Crystal & Symmetry & System & Theory & Atomic volume [A^3/atom] & measured \\
\hline
silver copper oxide (AgCuO4) & Imma & under uniaxial strain of +2% in the [010] direction & DFT-PBE & 13.6 & - \\
CrVAs2 & P-3m1 & - & DFT-PBEsol & 15.4 & - \\
YMn2Ge2C & P4/mmm & - & MACE-MPA-0 (machine-learned potential) & 14.2 & - \\
intermetallic AgCuSn2 & P3m1 & - & MACE-MPA-0 (machine-learned potential) & 21.7 & - \\
ordered Hf0.5Ti0.5O2 & P4/nbm & starting space group: Pban & DFT-PBE & 10.5 & - \\
Ag2Ge2O3 & R-3m & at a pressure of 3 GPa & PET-OMAD-S (machine-learned potential) & 13.7 & - \\
intermetallic NiCuAl & I4mm & under biaxial strain of -2% in the (100) plane & DFT-PBEsol & 11.7 & - \\
MgCNi3 & Pm-3m & at 9 GPa & DFT (r2SCAN) & 10.4 & - \\
ordered Hf0.5Zr0.5O2 & P-4m2 & under biaxial strain of +3% in the (001) plane & DFT-PBEsol & 11.5 & - \\
EuSn3 & P4/mmm & - & SevenNet-l3i5 (machine-learned potential) & 27.5 & - \\
Sn3Si7 & I-4m2 & - & DFT-PBEsol & 23.8 & - \\
tin nitride & I-43d & - & DFT-PBEsol & 14.6 & - \\
GeNiPtSi & P21/m & - & SevenNet-l3i5 (machine-learned potential) & 14.6 & - \\
strontium magnesium telluride (SrMgTe4) & P21/c & - & PET-OMAD-S (machine-learned potential) & 33.1 & - \\
NbS3SeTa & P3m1 & - & rev-vdW-DF2 & 20.2 & - \\
cesium tantalum niobium oxide (Cs2TaNbO6) & Pmm2 & under biaxial strain of -2.4% in the (001) plane & WC & 17.3 & - \\
cobalt palladium silicide (CoPdSi2) & P21 & under uniaxial strain of -2.4% in the [100] direction & DFT-PBEsol & 12.2 & - \\
intermetallic MnPt5Ni6 & P4/mmm & - & DFT-PBEsol & 12.6 & - \\
indium aluminum arsenide (In2AlAs3) & I-4m2 & under biaxial strain of -1.2% in the (110) plane & PET-OMat-S (machine-learned potential) & 27.1 & - \\
intermetallic NaAg2 & Fd-3m & - & DFT-PBE & 21.8 & volume = 20.72 Å³/atom (diffraction) \\
scandium copper indium oxide (ScCu2InO4) & P2/m & under biaxial strain of +0.5% in the (001) plane & DFT-PBE & 13.8 & - \\
intermetallic NbRhCoAg & Pmmm & under biaxial strain of +1% in the (001) plane & PET-MAD-S 1.6 (machine-learned potential) & 14.5 & - \\
rutile VO2 & P42/mnm & spins alternating (110) planes & DFT-PBE & 9.9 & VO2 (P42/mnm): volume = 9.77 Å³/atom (diffraction) \\
CsPbBrCl2 & P4/mmm & - & PET-MAD-S 1.6 (machine-learned potential) & 38.3 & - \\
ordered InP0.8As0.2 & I-4 & - & DFT-PBE & 26.9 & - \\
cubic perovskite calcium titanate & - & - & DFT (LDA) & 11.1 & CaTiO3 (Pnma): volume = 11.17 Å³/atom (298 K, diffraction) \\
gadolinium palladium silicide (Gd2Pd7Si3) & P6/mmm & - & PBE+U & 17.6 & - \\
Pb2SrIrO6 & Fm-3m & at 12 GPa & DFT (LDA) & 13.5 & - \\
ordered Zr0.5Ti0.5O2 & I-4m2 & under biaxial strain of +1.5% in the (001) plane & rigid-ion Morse (force field) & 13.1 & - \\
intermetallic Rb4Au7Sn2 & R-3m & under biaxial strain of +0.75% in the (11-20) plane & DFT-PBE & 32.0 & unstrained Rb4Au7Sn2 (R-3m): volume = 29.88 Å³/atom (diffraction) \\
indium gallium arsenide (InGa2As3) & P3m1 & - & PBEsol+D3(BJ) & 24.0 & - \\
copper cobalt bismuth oxide (CuCo2BiO4) & C2/m & at a pressure of 15 GPa & MACE-MPA-0 (machine-learned potential) & 10.9 & - \\